crystal	space group	method	remark	result	measured
Ba4CoFeN4	P21/m	r2SCAN	-	ρ 5.30 g/cm3; cohesion energy 4.25 eV atom⁻¹; Fermi-level density of states 0.117 per eV per atom	-
copper metaborate	I-4	r2SCAN+U	-	average volume per atom 8.2 Å³/atom	CuB2O4 (I-42d): volume 8.82 Å³/atom (diffraction)
o-silicon phosphide	-	r2SCAN+rVV10	-	incompressibility 36 GPa	-
Cs2SrFeI5F	Cm	r2SCAN+U	-	enthalpy of formation -1.72 eV atom⁻¹	-
Mn6O6TeF6	R-3	r2SCAN	-	ferromagnetic stabilization energy relative to the lowest competing magnetic order -22.4 meV per magnetic atom	-
NiSn2O5	Cmcm	r2SCAN+U+rVV10	-	average volume per atom 12.8 Å³/atom	-
Na3Pd2AuSe4	Cm	r2SCAN	-	net magnetic moment μ 0.00 Bohr magnetons per atom	-
CrNbRuSe6	C2/m	r2SCAN+rVV10	the magnetic order is undecided	maximum local magnetic moment 2.67 Bohr magnetons; μ_0M_s 0.14 T; abs((N_↑ − N_↓)/(N_↑ + N_↓)) at E_F 37 %; ferromagnetic stabilization energy relative to the lowest competing magnetic order 0.0 meV per magnetic atom	-